First-principles data

When ordered ZnTe₀.₇₅Se₀.₂₅ (P4̄3m) is calculated with HSE06+D3(BJ), the calculated E_gap is 2.19 eV. When unstrained BaTiO3 (P4mm) is measured, the band gap is 3.2 eV. We ran HSE06 hybrid DFT on tetragonal barium titanate (P4mm) (uniaxially strained by -3% along [001]) and found that its calculated E_gap is 3.20 eV. Experimentally, GaAs (F-43m) has a band gap of 1.43 eV (bulk). We ran GW (G0W0 from PBE) on zinc-blende GaAs (F-43m) and found that its calculated E_gap is 1.00 eV. We ran r2SCAN meta-GGA on Al₃B₅N₈ (P3m1) (pressure: 2 GPa) and found that its calculated E_gap is 0.00 eV.